r2SCAN, of the electrons alone, at long wavelengths gives rhombohedral WSn3O6 (#146) a birefringence δ of 0.028 and a refr. index of 2.497.
r2SCAN meta-GGA predicts that orthorhombic Hg5Nd2 (#72) has a cell volume per atom of 25.5 A^3/atom.
optB86b-vdW gives trigonal Tb2CI2 (#164) a calculated density of 7.19 g/cc and a formation energy with respect to competing phases of 28 meV/atom.
r2SCAN meta-GGA gives rhombohedral Be4NaP3 (#166) (temperature: 300) a lattice thermal conductivity along the most conductive direction at 300 K (BTE, r2SCAN) of 8.61 W/mK, a directionally averaged lattice thermal conductivity κ_l at 300 K for a monoisotopic composition (Peierls–Boltzmann equation, r2SCAN) of 6.74 W/mK, a four-phonon scattering fraction for heat-carrying modes at 300 K from the Boltzmann transport equation with r2SCAN of 18.7 %, a Λ_50 at 300 K (phonon BTE, r2SCAN) of 15.1 nm, a lattice thermal conductivity along the a axis at 300 K from the Boltzmann transport equation with r2SCAN of 8.61 W/mK and a lattice thermal conductivity along the b axis at 300 K (BTE, r2SCAN) of 8.61 W/mK.
the Boltzmann equation for a metal (r2SCAN, scaled by Ziman's formula, with PBEsol's spin-orbit correction) gives cubic Tc2WSi (#225) a phonon contribution to the resistivity at 77 K from Ziman's formula with the r2SCAN functional and any spin-orbit coupling (SOC) correction of 3.39 μΩ-cm.
r2SCAN meta-GGA gives monoclinic Mn3Fe3P4O16 (#4) a K_0 of 84 GPa.
r2SCAN, at 300 K with vibrations gives Th2S3-type Ti2O3 (Pnma) a r2SCAN volume at 300 K including vibrational effects of 9.10 A^3/atom. Experimentally, Ti2O3 (R-3c) has a volume of 10.53 Å³/atom (diffraction).
r2SCAN meta-GGA predicts that triclinic Sc4Ge3O12 (#2) has a lattice thermal conductivity along the a axis at 300 K from the Boltzmann transport equation with r2SCAN of 4.29 W/mK, a lattice thermal conductivity along the b axis at 300 K (BTE, r2SCAN) of 5.06 W/mK, a c-axis κ_lat at 300 K from first-principles Boltzmann transport (r²SCAN) of 4.27 W/mK, a Λ_50 at 300 K (phonon BTE, r2SCAN) of 24.4 nm, a directionally averaged lattice thermal conductivity κ_l at 300 K for a monoisotopic composition (Peierls–Boltzmann equation, r2SCAN) of 4.59 W/mK and a four-phonon scattering fraction for heat-carrying modes at 300 K from the Boltzmann transport equation with r2SCAN of 6.6 %.
r2SCAN meta-GGA predicts that cubic Al3Mn (#221) has a calculated density of 3.81 g/cc, a formation energy with respect to competing phases of 30 meV/atom, a cohesion energy of 3.69 eV/atom and a density of states at the Fermi level of 0.41 per eV per atom. Measurements on Al3Mn (phase not stated) find a density of 3.896 g/cm³ (X-ray).
r2SCAN meta-GGA predicts that hexagonal Zr2BSb (#194) has a K_0 of 125 GPa.
r2SCAN+rVV10 gives orthorhombic La4SiO2 (#63) (remark: the magnetic order is undecided) a magnetic moment per atom of 0.12 Bohr magnetons per atom.
Boltzmann equation in r2SCAN+rVV10, with Nb's mass set to 180.9 predicts that triclinic Nb2Se9 (#2) (temperature: 300, mass of: Nb, mass: 180.9) has a share of κ_lat due to interband phonon tunnelling at 300 K (r2SCAN, Boltzmann equation, mass substitution on one element) of 9.78 %, a relative weight of four-phonon processes in the scattering of heat-conducting phonons at 300 K after changing the mass of one atomic species (r2SCAN Boltzmann transport) of 15.4 %, a κ-weighted median phonon MFP at 300 K with mass substitution on one element (Boltzmann transport, r2SCAN meta-GGA) of 28.0 nm, an a-axis lattice thermal conductivity κ_lat at 300 K with mass substitution on one element (r2SCAN, phonon BTE) of 1.42 W/mK, a b-axis lattice thermal conductivity at 300 K (BTE, r2SCAN) with the atomic mass of one element changed of 1.21 W/mK and a c-axis lattice thermal conductivity at 300 K from the Boltzmann transport equation in r2SCAN with the atomic mass of one element altered of 1.17 W/mK.